Simulation summary

compound, symmetry, system, method, remark, result, experiment
rhombohedral indium oxide(0001), -, 4.8 Å film, HSE06@PBE, -, calculated direct band gap 2.613 eV, "bulk In2O3 (cubic bixbyite, Ia-3): band gap = 2.7 eV (single crystal, photoemission)"
RhCo(112̄0), R3̄m, 6.5 Å film, GGA-PBEsol, -, γ_surf 2.6 J/m^2, -
Cs₂PtC₂(112̄0), P3̄m1, 5.8 Å film, r²SCAN, -, EA 0.3 eV, -
AgP₂BiSe₆, R3̄, "ultrathin sheet, 1 layer", PBE+D3(BJ), doubtful, E_vac − E_VBM 5.6 eV, -